- Re-Co-Ni compound Re6CoNi (P-6m2): MACE-MPA-0 (machine-learned potential) average volume per atom 14.1 Å³/atom
- lead tin magnesium sulfide (Pb3Sn2MgS6) (C2/m): PET-OMAD-S (machine-learned potential) lowest ω_opt(Γ) (< 0 if imaginary) 37.02 cm⁻¹
- calcium bismuth oxide (CaBi2O6) (P-31m), -1% biaxial strain in the (10-10) plane: DFT (PBEsol) (remark: doubtful) direction-averaged hole mass mh (harmonic mean) 3.459 m_0
- Cd5OSe4 (I-4m2): MACE-MPA-0 (machine-learned potential) bulk modulus B 46 GPa
- magnesium cyanamide (MgCN2) (R-3m), -0.5% biaxial strain in the (11-20) plane: DFT-LDA (remark: doubtful) conduction-band effective mass 0.93 m_0
- calcium bismuth indium sulfide (Ca2BiInS5) (Cmc21): r2SCAN meta-GGA direction-averaged hole mass mh (harmonic mean) 0.617 m_0
- Hf-Fe-Al compound Hf5Fe4Al (P4/mmm): DFT (PBEsol) average volume per atom 15.5 Å³/atom
- barium magnesium germanide (BaMg2Ge2) (I4/mmm): OFR2 enthalpy of formation -0.54 eV per atom
- sodium aluminum hydride (Na2AlH5) (P4/mmm): DFT (PBEsol) (remark: without LO-TO splitting) maximum zone-center phonon frequency (no LO-TO splitting) 1912 cm⁻¹
- La-Ir-Ga-Pb compound La2Ir4GaPb3 (P-4m2): HSE06 hybrid DFT theoretical Eg 0.00 eV
- Pt-Pd-Ni compound Pt3PdNi4 (Pmm2): PET-OMat-S (machine-learned potential) lowest ω_opt(Γ) (< 0 if imaginary) 47.94 cm⁻¹
- Mn-Ru-Pt-Ni compound MnRu2PtNi4 (P4/mmm): DFT (PBEsol) density ρ 11.96 g/cc, mean nearest-neighbor separation 2.544 Å, cell parameter a 3.649 Å, c-axis length 7.166 Å, avg. NN distance at the Ru site (12 neighbors) 2.565 Å
- NaNCO (R3m), +1.2% biaxial strain in the (0001) plane: SevenNet-0 (machine-learned potential) average volume per atom 15.0 Å³/atom [experiment: unstrained NaNCO (R3m): volume 13.93 Å³/atom (diffraction)]
- potassium hexachlorotantalate(IV) (K2TaCl6) (Fm-3m), -0.5% biaxial strain in the (110) plane: SevenNet-l3i5 (machine-learned potential) average volume per atom 29.4 Å³/atom [experiment: unstrained K2TaCl6 (Fm-3m): volume 27.72 Å³/atom (293 K, diffraction)]
- holmium cobalt boride (HoCo3B2) (P6/mmm): PBEsol+SOC magnetization M 0.64 Bohr magnetons per atom [experiment: saturation moment per atom 1.627 μB (magnetization at 4.2 K up to 7 T)]
- SiGeO4 (I-4): HSE06+BSE binding energy of the lowest zero-momentum exciton 1.476 eV, refractive index n at 589 nm with electron-hole interaction 1.644